Compound; Symmetry; Case; Method; Remark; Result; experiment
KCaCO3F(11-20) surface; P-6m2, No. 187; 7.7 Å thick film; GGA-PBE; -; EA 1.86 eV; -
hafnium niobium sulfide HfNbS4; P-3m1, No. 164; neutral vacancy on the hafnium sublattice, 24-atom simulation cell; PBE+D3(BJ); -; N(E) within ~0.4 eV of EF 0.650 states/eV per atom; -
Mg2AsCl; R3m; (11-20) surface, 10.9 Å film; GGA-PBE; doubtful: it includes the strain energy of another functional's geometry; E_surf -0.03 J/m2; -
rock-salt sodium fluoride; Fm-3m, No. 225; -; SevenNet-l3i5 (machine-learned potential); -; volume per atom 13.0 Å³/atom; volume 12.44 Å³/atom (303 K, diffraction)